formula & symmetry & experimental value & theory & result \\
\hline
strontium selenate & P2$_1$/c & formation enthalpy = -1143 kJ/mol (298 K) & HSE06 & E$_{form}$ -1.7 eV atom⁻¹ \\
fluorite-type strontium chloride & Fm$\bar{3}$m & volume = 28.30 Å³/atom (diffraction) & r2SCAN+rVV10, at 300 K with vibrations & volume 29 Å³ per atom \\